Task: estimate the r2SCAN+rVV10 result for VSn2S4Se2 in C2/m, monoclinic.
Answer: computed band gap 0.00 eV

Q: What does DFT-HSE06 give for NaAu2PO4 in I-42m (remark: doubtful)?
A: The computed band gap is 0.22 eV.

Q: What does DFT-HSE06 give for CaIrPd in Imma, orthorhombic (on the lattice of CaIrNi)?
A: The computed band gap is 0.00 eV.

Q: What does DFT-HSE06 give for CdPb3SSe3 in Amm2, orthorhombic (Pm order)?
A: The computed band gap is 0.78 eV.

Task: estimate the EV93 result for beta-tellurium dioxide (+0.8% uniaxial strain along [001]).
Answer: computed band gap 2.64 eV
In experiments on unstrained TeO2 (Pbca), the optical gap is 3.7 eV (optical absorption).

Q: What does TM give for RuRhCo in P3m1, trigonal?
A: The computed band gap is 0.00 eV.

Q: What does DFT-HSE06 give for Sr3MnN3 in P63/m, hexagonal (-1% biaxial strain in the (0001) plane)?
A: The computed band gap is 0.00 eV.

Q: What does DFT-r2SCAN give for Ru2SiGe in P21, monoclinic?
A: The computed band gap is 0.20 eV.
In experiments on RuSi0.5Ge0.5 (alloy, P213), the band gap is 0.2 eV (electrical transport).

Task: estimate the DFT-PBEsol result for Co2ZrSi2 in I4/mmm (-3% uniaxial strain along [100], other dimensions held).
Answer: computed band gap 0.00 eV

Q: What does DFT (LDA) give for BiAlB2O6 in C2 (+3.38% shear strain between [100] and [010])?
A: The computed band gap is 3.91 eV.

Q: What does DD-r2SCANH give for C7H6N4S in P-1, triclinic?
A: The computed band gap is 4.25 eV.

Task: estimate the AM05 result for CaRhFeGe2 in I-4m2, tetragonal.
Answer: computed band gap 0.00 eV

Q: What does HSE06+D3(BJ) give for Hf4ZrS8Te2 in C2/m (at 0.5 GPa)?
A: The computed band gap is 0.36 eV.

Task: estimate the WC result for CdHg4S3Te2 in Imm2, orthorhombic.
Answer: computed band gap 0.00 eV

Q: What does r2SCAN0 give for In2AlN3 in P3m1, trigonal?
A: The computed band gap is 2.34 eV.

Task: estimate the r2SCAN+D3(BJ)-ATM result for monoclinic Cu2SiS3 in Cc (+3% biaxial strain in the (001) plane).
Answer: computed band gap 1.58 eV
Experimentally, unstrained Cu2SiS3 (Cc) has a band gap of 2.56 eV (powder).

Q: What does evGW0@r2SCAN give for orthorhombic Bi2Se3 in Pnma (+0.75% biaxial strain in the (001) plane)?
A: The computed band gap is 1.42 eV.
Measurements on unstrained Bi2Se3 (quintuple-layer structure, R-3m) find a band gap of 0.3 eV (ARPES).

Q: What does DFT-PBEsol give for BaMg2AgSi in I4mm, tetragonal?
A: The computed band gap is 0.00 eV.

Q: What does DFT-PBEsol give for UCdO4 in Cmmm (+2.4% uniaxial strain along [001], other dimensions held)?
A: The computed band gap is 1.97 eV.

Task: estimate the B1WC result for In6GaP4As3 in R3m, rhombohedral.
Answer: computed band gap 0.77 eV

Q: What does HSE06+D3 give for InGa2TeSe2 in P3m1, trigonal (at 1 GPa)?
A: The computed band gap is 0.92 eV.

Q: What does M08-SO give for Ba2Ag2O2Se in Immm, orthorhombic?
A: The computed band gap is 2.73 eV.

Task: estimate the DFT-HSE06 result for Pb2Ti2O5 in P4/mmm, tetragonal.
Answer: computed band gap 0.00 eV

Q: What does evGW0@PBEsol give for BaPb2Te3 in P-3m1, trigonal?
A: The computed band gap is 1.76 eV.

Q: What does SOGGA11 give for CuGeSiP3 in Cm, monoclinic (Cm order with 57% unlike pairs)?
A: The computed band gap is 0.00 eV.

Task: estimate the DFT-r2SCAN result for AlBN2 in P3m1, trigonal.
Answer: computed band gap 4.88 eV

Task: estimate the DFT-HSE06 result for pyrite-type GeN2 (-2% uniaxial strain along [111]).
Answer: computed band gap 4.15 eV

Q: What does HISS give for ilmenite cadmium metastannate in R-3, rhombohedral (R-3 order with 25% unlike pairs)?
A: The computed band gap is 3.81 eV.
When CdSnO3 (ilmenite, R-3) is measured, the band gap is 3.07 eV.

Q: What does r2SCAN0 give for AgNaIn2Te4 in I-4, tetragonal?
A: The computed band gap is 2.26 eV.

Q: What does DFT (LDA) give for HfTi3MoSe10 in P3m1?
A: The computed band gap is 0.00 eV.

Q: What does DFT (LDA) give for Be2Si2P3Sb in C2, monoclinic (on the lattice of Be2Si2P3As)?
A: The computed band gap is 0.39 eV.

Task: estimate the DFT-HSE06 result for Sn5SSe3Te in I4mm (on the lattice of Pb5SSe3Te).
Answer: computed band gap 0.46 eV